Calculated properties

crystal & symmetry & system & method & remark & result & measured \\
\hline
cubic intermetallic LiTiRhPb & F$\bar{4}$3m, No. 216 & - & DD-r²SCANH & - & calculated direct gap E$_g$,dir 1.758 eV & - \\
tetragonal Mn$_2$YSiP & I4mm, No. 107 & - & HSE06 & - & calculated E$_{gap}$ 0.00 eV & - \\
cubic lead selenide PbSe$_2$ & Pa$\bar{3}$, No. 205 & (111) biaxial strain, ε = +1.2% & SevenNet-0 (machine-learned potential) & - & mean atomic volume 32.5 Å³ per atom & - \\
ZnTiF6 & Fm-3m & -3% biaxial strain in the (001) plane & HSE06 & - & calculated E$_{gap}$ 6.47 eV & - \\
ScNbFe4 & F-43m & - & vdW-DF-cx & - & ΔH$_f$ -0.23 eV/atom & - \\
tetragonal intermetallic TaFe$_2$Ni & P4/mmm, No. 123 & at 2.5 GPa & PET-OMat-S (machine-learned potential) & - & lowest optical-branch frequency at the BZ center (negative for an imaginary mode) 160.6 cm-1 & - \\
C3BrN & P21/m & - & r²SCAN+D3(BJ) & - & lowest optical-branch frequency at the BZ center (negative for an imaginary mode) 39.13 cm-1 & - \\
monoclinic ZnHgCdBeS$_4$ & Pm, No. 6 & - & PBEsol & - & hole eff. mass (directional harmonic avg.) 0.345 m0; Voigt–Reuss–Hill shear modulus 27.13 GPa; E$_{VRH}$ 72.28 GPa; VRH Poisson's ratio 0.332; longitudinal sound speed in the polycrystalline material 4.537 km/s & - \\
β-Y$_2$Si$_2$O$_7$ & - & (100) in-plane biaxial strain of +1.5%, no out-of-plane cell relaxation & M05-2X & - & calculated E$_{gap}$ 9.48 eV & - \\
rhombohedral gold iridium selenide AuIrSe$_2$ & R$\bar{3}$m, No. 166 & - & PET-OMat-S (machine-learned potential) & - & mean atomic volume 23.0 Å³ per atom & - \\
tetragonal Al$_3$AgAs$_2$Te$_2$ & P$\bar{4}$m2, No. 115 & - & B3PW91 & - & calculated direct gap E$_g$,dir 2.100 eV & - \\
CaPbHf2O6 & Imm2 & - & PBEsol & - & electron effective mass 0.52 m0 & - \\
Pt3Al & Pm-3m & -2.25% uniaxial strain along [111], other dimensions held & PBEsol & - & lowest optical-branch frequency at the BZ center (negative for an imaginary mode) 105.2 cm-1 & - \\
BeZnSi2Bi4 & I-4 & - & N12 & - & elastic stiffness constant C$_{44}$ 32.57 GPa; VRH Poisson's ratio 0.256; longitudinal sound speed in the polycrystalline material 3.337 km/s; shear sound speed (polycrystalline) 1.911 km/s; Θ$_D$ (elastic) 206.4 K & - \\
rhombohedral indium tin oxide InSnO$_2$ & R$\bar{3}$m, No. 166 & - & LDA & - & density of states N(E) averaged over approximately E$_F$ ± 0.2 eV 0.124 states/eV per atom & - \\
WCoGe & P63mc & - & r²SCAN & - & ρ$_{0λ}$ along c 8.826 10⁻¹⁶ Ω m² & - \\
trigonal Al$_2$Ga$_4$PSb$_5$ & P3m1, No. 156 & - & MACE-MPA-0 (machine-learned potential) & - & ΔH$_f$ -0.17 eV/atom & - \\
chalcopyrite InCuS$_2$ & I$\bar{4}$2d, No. 122 & - & PET-MAD-S 1.6 (machine-learned potential) & - & average κ$_L$ at 300 K 6.682 W m-1 K-1; κ$_{ph}$(300 K) perpendicular to the c axis 6.488 W m-1 K-1; κ$_L$,c(300 K) 7.069 W m-1 K-1; average κ$_L$ at 300 K (isotopically pure) 6.700 W m-1 K-1 & thermal conductivity 0.037 W/(cm K) (chalcopyrite) \\
orthorhombic francium palladium hydride FrPdH & Cmcm, No. 63 & - & r²SCAN & - & mean atomic volume 27.6 Å³ per atom & - \\
trigonal MoReS$_3$Te & P3m1, No. 156 & - & r²SCAN+rVV10 & - & mean atomic volume 19.3 Å³ per atom & - \\
monoclinic Se$_2$S & C2, No. 5 & (010) biaxial strain, ε = +1.2% & rev-vdW-DF2 & - & strain energy per atom 1.324 meV per atom; average in-plane stress (tensile positive) 0.732 GPa & - \\
tetragonal barium strontium telluride Ba$_4$SrTe$_5$ & I4/mmm, No. 139 & - & r²SCAN & doubtful & electron effective mass 0.39 m0 & - \\
trigonal titanium molybdenum ruthenium nitride TiMo$_2$RuN$_4$ & P$\bar{3}$m1, No. 164 & - & rev-vdW-DF2 & - & mean atomic volume 9.9 Å³ per atom & - \\
tetragonal Li$_2$RbSeCl & I4mm, No. 107 & with the lattice vectors of CsLi$_2$SeCl & PBEsol & - & calculated direct gap E$_g$,dir 2.799 eV & - \\
Sc$_{2}$Pt$_{2}$Ni$_{2}$ZnIn & P-4m2 & - & PBEsol & doubtful: the cell and its end members may not have kept one structure & ΔE$_{mix}$ vs. I$\bar{4}$m2 ScPtNiZn and I$\bar{4}$m2 ScPtNiIn 22.50 meV per atom & - \\
tetragonal barium ruthenium arsenide BaRuAs & P4/nmm, No. 129 & - & HSE06 & - & density of states N(E) averaged over approximately E$_F$ ± 0.2 eV 0.466 states/eV per atom; Voigt–Reuss–Hill shear modulus 20.43 GPa; E$_{VRH}$ 51.03 GPa; elastic stiffness constant C$_{11}$ 122.8 GPa; elastic stiffness constant C$_{12}$ 25.11 GPa; elastic stiffness constant C$_{13}$ 11.05 GPa & - \\
cubic niobium oxide NbO & Pm$\bar{3}$m, No. 221 & - & LDA & - & mean atomic volume 12.0 Å³ per atom & volume 12.44 Å³/atom (diffraction) \\
orthorhombic InGa$_3$NAs$_3$ & Amm2, No. 38 & - & r²SCAN+SOC & - & density of states N(E) averaged over approximately E$_F$ ± 0.2 eV 0.167 states/eV per atom & - \\
1T-PtSe$_2$ & - & shear strain of +0.75% between the [11$\bar{2}$0] and [0001] directions & r²SCAN+D3(BJ) & without LO-TO splitting & highest optical phonon frequency at Γ 228 cm-1 & - \\
orthorhombic strontium oxide SrO$_2$ & Cmcm, No. 63 & - & PBEsol & - & lowest optical-branch frequency at the BZ center (negative for an imaginary mode) 100.8 cm-1 & - \\
orthorhombic intermetallic HfZrPt$_2$Ga$_4$ & Amm2, No. 38 & at 12 GPa & r²SCAN & without LO-TO splitting & highest optical phonon frequency at Γ 280 cm-1 & - \\
Zr8Fe3Ni & P422 & - & MACE-MPA-0 (machine-learned potential) & - & B$_0$ 114 GPa & - \\